First-principles data

Crystal; Space group; Case; observed; Method; Remark; Result
MnFe2Ge; Fm-3m; -; -; r2SCAN; -; calculated energy band gap 0.0 eV
Mg₂SnSiN₄; I4̄2m; P substituting for N (PN), 12.5% P; -; DSH; -; "calculated width of the largest electronic gap close to EF 1.976 eV; calculated ε(lowest unoccupied) − ε(highest occupied) 1.976 eV"
Ta₂AlC MAX phase; -; Ni substituting for Al (NiAl), 1 in 8; -; r2SCAN; -; "lattice constant a 3.076 Å; cell parameter along the c axis 13.87 Å; ⟨d⟩ from the doped site to its 12 NNs 2.944 Å; volume change per atom -0.513 %"
HfNb₂IrO₈(100) slab; Cmmm; 10.2 Å film; -; HSE06; -; E_vac − EF 5.9 eV
LaRhAgGa2; P4/nmm; -; -; PBEsol; -; bulk modulus K 99 GPa
CaCu₃Si₂Ge₂O₁₂; C2/m; -; -; GAM; -; heat of formation -1.4 eV/atom
CdHgTe₂(110) slab; I4̄2d; 9.2 Å film; -; MACE-MPA-0 (machine-learned potential); -; surface energy per unit area 0.1 J/m^2
Sc₄GaGeC₂(112̄0) slab; P6̄m2; 6.5 Å film; -; HSE06; doubtful: it includes the strain energy of another functional's geometry; surface energy per unit area 1.5 J/m^2
Nb5Se4; I4/m; (001) surface, 5.1 Å film; bulk Nb5Se4 (I4/m): band gap 0 eV (a metal, no gap); PBEsol; -; calculated energy band gap 0.0 eV
SrIrZn₂; R3m; -; -; PBEsol; doubtful; electronic density of states near the Fermi level (within about 0.4 eV) 0.456 states/eV per atom
Zr3TiNi8; Immm; -; -; EAM (force field); doubtful: it relaxed to a cell whose proportions differ from the given one's by over 8%; bulk modulus K 136 GPa
InGeTe₃; P3̄1m; atomically thin sheet, 4 layers; -; LDA; -; calculated energy band gap 0.4 eV
TiNbMnRu; F4̄3m; -; -; PET-OMat-S (machine-learned potential); -; "polycrystalline longitudinal sound velocity 6.312 km/s; aggregate shear-wave velocity VS 3.377 km/s; Debye temperature ΘD from the average sound velocity 458.8 K"
Ta₂NbFe₉; R3̄m; neutral Fe vacancy (VFe) (site 2 of 3), 36-atom cell; -; r2SCAN; -; "avg. 1NN radial relaxation around the defect (+ outward, − inward) -0.104 Å; maximum host-atom displacement Δr_max 0.133 Å"
Ir₂AuSi₂(101) slab; I4/mmm; 10.4 Å film; -; PBEsol; -; calculated energy band gap 0.0 eV
RuGa; P4/mmm; under -1.5% of biaxial strain in the (001) plane; -; HSE06; -; electronic density of states near the Fermi level (within about 0.4 eV) 0.593 states/eV per atom
In₃Ga₅N₈; Pm; -; -; HISS; -; "calculated width of the largest electronic gap close to EF 2.619 eV; calculated ε(lowest unoccupied) − ε(highest occupied) 2.619 eV"
Ti2NbMn3; P4/mmm; -; -; PBEsol+DMFT; -; "largest paramagnetic-state d-shell local moment at long times 1.170 μ_B; largest instantaneous d-shell magnetic moment 2.321 μ_B"
Ga2S3; I41md; Al substituting for Ga, 1 in 16; -; PBEsol; -; substitution energy E_sub -0.9 eV
NpSi₃; P4/mmm; Hf substituting for Np (HfNp), 1 in 8; -; PBEsol; -; "lattice constant a 3.969 Å; cell parameter along the c axis 3.919 Å; ⟨d⟩ from the doped site to its 12 NNs 2.790 Å; volume change per atom -0.625 %"
Ge₇Si₉; Cm; As substituting for Si (AsSi) (site 9 of 9), 1 in 27; -; r2SCAN; doubtful: the k-mesh, or the interpolation on it, may be too coarse; "lattice constant a 13.00 Å; length of lattice vector b 3.935 Å; cell parameter along the c axis 13.50 Å"
AgIn4AlTe8; P-42m; Sb substituting for Te (next to 1 Ag and 2 In), 1 in 16; -; LDA; -; calculated ε(lowest unoccupied) − ε(highest occupied) 0.000 eV
rocksalt gallium telluride; -; Br substituting for Te (BrTe), 1 in 27; -; r²SCAN+SOC; doubtful; electronic density of states near the Fermi level (within about 0.4 eV) 0.454 states/eV per atom
BaMg3; P63/mmc; (0001) surface, 5.4 Å film; -; HSE06; doubtful; EA 2.3 eV